## K2AgMnBr6 (C2/m), ↑↓↑↓ spin stacking of (010) planes
HSE06 results
highest spin magnetic moment among all atomic sites: 4.121 μB

## BaAg$_2$MnO$_4$ (#23)
PBEsol results
highest spin magnetic moment among all atomic sites: 2.525 μB
average DOS within approximately ±0.2 eV of the Fermi level: 0.237 states/eV per atom
spin polarization around the Fermi energy: 99.07 %

## CSe$_2$ (#194)
r²SCAN+rVV10 results
average DOS within approximately ±0.2 eV of the Fermi level: 0.592 states/eV per atom
total energy with respect to the Cmce structure: 988.3 meV atom⁻¹

## TaW$_6$Al (#123)
HSE06 results
remark: doubtful: it includes the strain energy of another functional's geometry
E$_{form}$: 0.1 eV per atom

## LiCo2SbSe4 (I-42m)
MACE-MPA-0 (machine-learned potential) results
cell volume per atom: 23 Å³/atom

## anatase TiO2 (I41/amd), +2.25% shear strain between [001] and [110]
DD-RSH-CAM results
calculated energy band gap: 4.6 eV
measured: unstrained TiO2 (anatase, I41/amd): band gap 3.2 eV

## Sc5Pt4Ga (P4/mmm)
PET-OMat-S (machine-learned potential) results
cell volume per atom: 18 Å³/atom

## Sc3HfN4 (Cmmm), -3% uniaxial strain along [001], other dimensions held
PBEsol results
average DOS within approximately ±0.2 eV of the Fermi level: 0.135 states/eV per atom
total energy per atom referenced to zero strain: 16.34 meV atom⁻¹
σ (uniaxial, tension positive): -15.56 GPa

## Ta$_2$NbN$_3$ (#174), (0001) biaxial strain, ε = -0.75%
PBEsol results
calculated energy band gap: 0.0 eV

## NbIrPb (#216)
PBEsol results
electron effective mass m*: 0.23 m_e

## ordered In$_{0.25}$Ga$_{0.75}$P$_{0.5}$Sb$_{0.5}$ (#35), with the lattice vectors of InAl$_3$P$_2$Sb$_2$
r2SCAN results
bulk modulus K: 61 GPa

## NiAuPd$_3$Ga (#187)
AM05 results
calculated energy band gap: 0.0 eV

## Cd$_6$S$_2$Se$_3$Te (#6)
GLLB-SC results
electron effective mass m*: 0.11 m_e

## La2Ni2SnSiAs2 (P4mm)
HSE06 results
cell volume per atom: 22 Å³/atom

## Mn$_4$CoNi$_{15}$ (#123)
PBEsol results
cell volume per atom: 11 Å³/atom

## Ti$_2$CSb (#194)
PET-OMat-S (machine-learned potential) results
C44: 85.05 GPa
Poisson's ratio (Voigt–Reuss–Hill average): 0.269
polycrystalline P-wave velocity: 5.929 km/s
shear sound speed (polycrystalline): 3.333 km/s
θ$_D$ from elastic constants: 446.7 K

## ScYAl$_2$O$_6$ (#164)
MACE-MPA-0 (machine-learned potential) results
bulk modulus K: 174 GPa

## LaPtPO (P4/nmm)
PBEsol+SOC results
average DOS within approximately ±0.2 eV of the Fermi level: 0.339 states/eV per atom

## InAl$_5$NAs$_5$ (#25)
r2SCAN results
electron effective mass m*: 0.20 m_e

## SrAl2 (P6/mmm)
PBEsol results
remark: doubtful
cell volume per atom: 26 Å³/atom

## GeTiO$_3$ (#99)
PBEsol results
hole eff. mass (directional harmonic avg.): 0.602 m_e

## Sr$_4$AuZn$_3$ (#25)
SCAN+rVV10 results
average DOS within approximately ±0.2 eV of the Fermi level: 0.745 states/eV per atom

## IrNiCu3Al5 (P4mm)
LDA results
calculated energy band gap: 0.0 eV

## Rb$_2$SnClBr$_5$ (#107)
r2SCAN results
remark: doubtful
hole eff. mass (directional harmonic avg.): 1.152 m_e

## ordered SnCdSe$_{0.5}$Te$_{1.5}$ (#12)
PET-MAD-S 1.6 (machine-learned potential) results
polycrystalline shear modulus in the Voigt-Reuss-Hill approximation: 21.88 GPa
Young's modulus (Voigt–Reuss–Hill average): 56.56 GPa
Poisson's ratio (Voigt–Reuss–Hill average): 0.293
polycrystalline P-wave velocity: 3.357 km/s
shear sound speed (polycrystalline): 1.818 km/s
θ$_D$ from elastic constants: 196.6 K

## Al$_3$CoNi (#156)
LDA results
average DOS within approximately ±0.2 eV of the Fermi level: 0.531 states/eV per atom

## V2MoO8 (Cmm2), +1% biaxial strain in the (010) plane
HSE06 results
calculated minimum vertical band gap: 2.568 eV

## Ge4SnO5 (I4)
vdW-DF-cx results
remark: doubtful: it includes the strain energy of another functional's geometry
E$_{form}$: -1.0 eV per atom

## L10 VRh
mTASK results
average DOS within approximately ±0.2 eV of the Fermi level: 0.952 states/eV per atom
mean Fermi speed: 4.932 10⁵ m/s

## scheelite-type LuVO$_4$ (#88), uniaxially strained by +3% along [110]
r2SCAN results
median ħω of optical transitions: 6.775 eV
total energy per atom referenced to zero strain: 5.249 meV atom⁻¹
σ (uniaxial, tension positive): 5.128 GPa

## KTlIn$_2$Cl$_4$ (#10)
PBEsol results
E$_{form}$: -1.1 eV per atom

## Ag3TiF7 (R3m)
HSE06 results
calculated energy band gap: 3.3 eV